Within BEEF-vdW, tetragonal Ba1 Ca1 F1 Sb1 [P4/nmm] is found to have a volume of 30.9 Å³ per atom.
Within DFT (r2SCAN), orthorhombic B2 Mn2 Si1 [Cmmm] (ε_biax = -1.6% in the (001) plane) is found to have a volume of 8.2 Å³ per atom.
Within r²SCAN+rVV10, orthorhombic Ge1 Pb1 S2 [Amm2] is found to have a volume of 22.6 Å³ per atom.
rhombohedral Br6 Hf1 Mn1 [R-3] was studied in DFT (r2SCAN), where its volume equals 28.9 Å³ per atom.
In2BiSbTe4 [P2/m] was studied in HISS, where its volume equals 32.8 Å³ per atom.
SOBr2 [P21/m] was studied in PBEsol+D3(BJ), where its volume equals 23.5 Å³ per atom.
Within DFT-PBEsol, rhombohedral Al1 B1 Ba2 Mg1 O6 [R3m] is found to have a volume of 13.2 Å³ per atom.
Within DFT (r2SCAN), orthorhombic Au4 Ba1 Ca1 Si4 [Cmmm] is found to have a volume of 20.1 Å³ per atom.
Within r²SCAN+rVV10, orthorhombic Mg2 O1 S1 [Pmmn] is found to have a volume of 13.7 Å³ per atom.
Within DFT (r2SCAN), tetragonal Al5 P4 Sb1 [I-4] is found to have a volume of 22.0 Å³ per atom.
Within rVV10, monoclinic Br5 Ca2 Cd1 I1 [Cm] (-1.2% [010] uniaxial strain) is found to have a volume of 32.5 Å³ per atom.
tetragonal Bi1 In2 Ni2 Sb1 [P-4m2] was studied in hybrid DFT (HSE06), where its volume equals 20.7 Å³ per atom.
Within DFT-PBEsol, tetragonal C4 Ca1 O4 [I41/amd] is found to have a volume of 13.5 Å³ per atom.
Within r²SCAN+rVV10, rhombohedral S1 Te1 W1 [R3m] (pressure: 1.5 GPa) is found to have a volume of 20.9 Å³ per atom.
Within MACE-MPA-0 (machine-learned potential), monoclinic Ba1 In2 Se1 Te3 [C2] is found to have a volume of 38.1 Å³ per atom.
Within mBEEF, wurtzite BeS [P63mc] is found to have a volume of 14.4 Å³ per atom.
Within WC, cubic Cs2 Cu1 F6 K1 [Fm-3m] is found to have a volume of 17.3 Å³ per atom.
Within r²SCAN+rVV10, monoclinic Al3 Ca3 Co1 Cu2 Sr3 [Cm] is found to have a volume of 30.4 Å³ per atom.
MoCu3 [Pmmn] was studied in hybrid DFT (HSE06), where its volume equals 12.7 Å³ per atom.
hexagonal As2 Ba1 Ti1 [P63/mmc] was studied in DFT-PBEsol, where its volume equals 23.6 Å³ per atom.
tetragonal Be4 S1 Se4 Zn1 [I-4m2] was studied in hybrid DFT (HSE06), where its volume equals 17.6 Å³ per atom.
Within DFT (LDA), γ-MoC [P-6m2] is found to have a volume of 10.0 Å³ per atom.
hexagonal WC [P-6m2] (+0.8% [0001] uniaxial strain) was studied in hybrid DFT (HSE06), where its volume equals 10.3 Å³ per atom. In experiments on unstrained WC (P-6m2), the volume is 10.38 Å³/atom (diffraction).
Within WC, chalcopyrite MgSiP2 [I-42d] (-1.5% uniaxial strain along [001]) is found to have a volume of 20.9 Å³ per atom. As measured, unstrained MgSiP2 (I-42d) has a volume of 20.65 Å³/atom (diffraction).